When Ba2IrPt3Ge4 (space group P-4m2) is calculated with DFT (r2SCAN), the a-axis lattice constant is 4.434 Å and the cell length c is 10.51 Å.
We ran DFT (r2SCAN) on a Sn dopant on an Al site (site 2 of 4) in Hf3WAl8 (space group R3m) (1 out of 32) and found that its a-axis lattice constant is 5.185 Å, its cell length c is 25.59 Å, its average distance from the impurity site to the 6 nearest atoms is 2.703 Å and its relative change in volume per atom is 0.923 %.
We ran DFT-PBEsol on ScAu8Ga2 (space group C2/m) and found that its a-axis lattice constant is 14.89 Å, its b is 3.879 Å, its cell length c is 6.754 Å, its mass per unit volume is 15.61 g/cm³, its average nearest-neighbor distance is 2.764 Å and its angle between the a and c axes of the conventional cell is 106.3 °.
We ran DFT (r2SCAN) on a Cd dopant on a Zn site (14-fold site) in LaPd4Zn8 (space group C2/m) (1 out of 16) and found that its a-axis lattice constant is 10.35 Å, its b is 8.861 Å, its cell length c is 5.435 Å, its average distance from the impurity site to the 14 nearest atoms is 2.990 Å and its relative change in volume per atom is 1.292 %.
We ran hybrid DFT (HSE06) on CsPH (space group P1) and found that its a-axis lattice constant is 5.565 Å, its b is 6.578 Å and its cell length c is 6.570 Å.
When an Al dopant on a Ge site in BaRh3Ge2 (space group P6/mmm) (1 out of 12) is calculated with DFT (r2SCAN), the a-axis lattice constant is 5.874 Å, the cell length c is 3.674 Å, the average distance from the impurity site to the 6 nearest atoms is 2.534 Å and the relative change in volume per atom is 0.043 %.
In experiments on ZnGeAs2 (I-42d), a = 5.672, c = 11.153 Å (chalcopyrite, 298 K) and the density is 5.32 g/cm³ (chalcopyrite). When chalcopyrite ZnGeAs2 (space group I-42d) is calculated with DFT-PBEsol, the a-axis lattice constant is 5.661 Å, the cell length c is 11.20 Å, the mass per unit volume is 5.327 g/cm³, the average nearest-neighbor distance is 2.440 Å and the average distance from As to its 4 nearest neighbors is 2.442 Å.
We ran DFT-PBEsol on Fe6Co (space group R-3m) and found that its a-axis lattice constant is 3.956 Å, its cell length c is 16.97 Å, its mass per unit volume is 8.531 g/cm³, its average nearest-neighbor distance is 2.418 Å and its minimum interatomic distance is 2.413 Å.
When KTlS (space group P21/m) is calculated with hybrid DFT (HSE06), the a-axis lattice constant is 6.168 Å, the b is 4.572 Å, the cell length c is 7.559 Å, the mass per unit volume is 4.697 g/cm³, the average nearest-neighbor distance is 2.914 Å and the angle between the a and c axes of the conventional cell is 113.9 °.
When a Ge dopant on an In site (site 1 of 2) in ordered In0.5Ga0.5As (space group I-42m) (1 out of 8) is calculated with DFT (r2SCAN), the a-axis lattice constant is 5.889 Å, the cell length c is 23.44 Å, the average distance from the impurity site to the 4 nearest atoms is 2.536 Å and the relative change in volume per atom is -0.394 %.
When S substituting for N (next to 1 Al and 3 Ga) in InGa5Al2N8 (space group P-4m2) (1 in 16) is calculated with DFT (r2SCAN), the a-axis lattice constant is 6.500 Å, the cell length c is 4.596 Å, the average distance from the impurity site to the 4 nearest atoms is 2.306 Å and the relative change in volume per atom is 4.631 %.
We ran DFT (r2SCAN) on Mn substituting for Cu in TiPt2Cu (space group P4/mmm) (1 in 8) and found that its a-axis lattice constant is 3.250 Å, its cell length c is 5.527 Å, its average distance from the impurity site to the 10 nearest atoms is 2.719 Å and its relative change in volume per atom is 0.767 %.
We ran DFT (r2SCAN) on In2GaN3 (space group R3) and found that its a-axis lattice constant is 5.927 Å and its cell length c is 16.68 Å.
We ran DFT (r2SCAN) on P substituting for S in Pb4SnSSe4 (space group R3m) (1 in 4) and found that its a-axis lattice constant is 4.296 Å, its cell length c is 52.98 Å, its average distance from the impurity site to the 6 nearest atoms is 2.894 Å and its relative change in volume per atom is -0.776 %.
When La3Pd2Ni7 (space group C2/m) is calculated with DFT (r2SCAN), the a-axis lattice constant is 8.828 Å, the b is 5.095 Å and the cell length c is 8.995 Å.
We ran DFT (r2SCAN) on Sb substituting for Te (next to 1 Cd and 3 Zn) in CdZn7S6Te2 (space group Cm) (1 in 4) and found that its a-axis lattice constant is 13.93 Å, its b is 7.779 Å, its cell length c is 6.584 Å, its average distance from the impurity site to the 4 nearest atoms is 2.568 Å and its relative change in volume per atom is -0.312 %.
When Pt substituting for Au in AuNiSb (space group F-43m) (1 in 8) is calculated with DFT (r2SCAN), the a-axis lattice constant is 6.016 Å, the average distance from the impurity site to the 4 nearest atoms is 2.613 Å and the relative change in volume per atom is -0.829 %.
When Ca2RuSi2 (space group C2/m) is calculated with DFT (r2SCAN), the a-axis lattice constant is 10.86 Å, the b is 4.299 Å and the cell length c is 10.31 Å.
As measured, Y2CuS2Te2O14 (P-1) has a = 5.165, b = 7.815, c = 8.101 Å (298 K, X-ray diffraction, on the paper's own axes). We ran DFT (r2SCAN) on Y2CuS2Te2O14 (space group P-1) and found that its a-axis lattice constant is 5.158 Å, its b is 7.832 Å, its cell length c is 8.117 Å, its mass per unit volume is 4.672 g/cm³, its average nearest-neighbor distance is 1.731 Å and its average distance from Y to its 8 nearest neighbors is 2.385 Å.
When ZrZn3 (space group P63/mmc) is calculated with DFT (r2SCAN), the a-axis lattice constant is 5.840 Å and the cell length c is 4.336 Å.
When a S dopant on an O site in Ag3CuO2 (space group R-3m) (1 out of 8) is calculated with DFT (r2SCAN), the a-axis lattice constant is 7.059 Å, the mean dopant–nearest-neighbour distance is 2.083 Å and the relative change in volume per atom is 4.479 %.
Experiment gives LuFe2Si2 (I4/mmm) a = 3.875, c = 9.869 Å (powder X-ray diffraction). When LuFe2Si2 (space group I4/mmm) is calculated with DFT (r2SCAN), the a-axis lattice constant is 3.906 Å and the cell length c is 9.314 Å.
When a Bi dopant on an In site in zinc-blende InP (space group F-43m) (1 out of 16) is calculated with DFT (r2SCAN), the a-axis lattice constant is 5.944 Å, the average distance from the impurity site to the 4 nearest atoms is 2.765 Å and the relative change in volume per atom is 1.911 %.
When Ni substituting for Al in AgCu2AlS4 (space group I-42m) (1 in 4) is calculated with DFT (r2SCAN), the a-axis lattice constant is 5.416 Å, the cell length c is 10.27 Å, the average distance from the impurity site to the 4 nearest atoms is 2.143 Å and the relative change in volume per atom is -1.653 %.
When Ti4Pd (space group I4/mmm) is calculated with DFT (r2SCAN), the a-axis lattice constant is 3.087 Å and the cell length c is 17.29 Å.
When Te substituting for N in Al6C3N2 (space group R-3m) (1 in 8) is calculated with DFT (r2SCAN), the a-axis lattice constant is 3.314 Å, the cell length c is 40.93 Å and the relative change in volume per atom is 5.333 %.
When a (110) thin film of SrSiAs2 (~10 Å thick, indexed on the ordered crystal's axes) is calculated with DFT-PBEsol, the a-axis lattice constant is 6.375 Å, the b is 6.375 Å, the average nearest-neighbor distance is 2.497 Å and the geometric thickness (center to center of the outermost atoms) is 8.804 Å.
Experimentally, EuGa2Al2 (I4/mmm) has a = 4.334, c = 10.957 Å (single crystal, 85 K, synchrotron single-crystal X-ray diffraction). When EuGa2Al2 (space group I4/mmm) is calculated with DFT-PBEsol, the a-axis lattice constant is 4.221 Å and the cell length c is 10.90 Å.
In the lab, EuLaI4 (C2/c) shows b = 14.791 Å (single crystal, 293 K, single-crystal X-ray diffraction, on the paper's own axes). We ran DFT-PBEsol on EuLaI4 (space group C2/c) and found that its a-axis lattice constant is 10.04 Å, its b is 14.48 Å and its cell length c is 7.449 Å.
When Ag substituting for Ge in GeSb4S7 (space group P21/m) (1 in 4) is calculated with r2SCAN+rVV10, the a-axis lattice constant is 11.32 Å, the b is 3.798 Å, the cell length c is 13.95 Å, the average distance from the impurity site to the 3 nearest atoms is 2.657 Å and the relative change in volume per atom is -0.733 %.
We ran DFT (r2SCAN) on Co2AlSi2 (space group P-3m1) and found that its a-axis lattice constant is 3.894 Å and its cell length c is 4.582 Å.
We ran DFT (r2SCAN) on Mg3Zn4O7 (space group R3) and found that its a-axis lattice constant is 8.527 Å and its cell length c is 7.889 Å.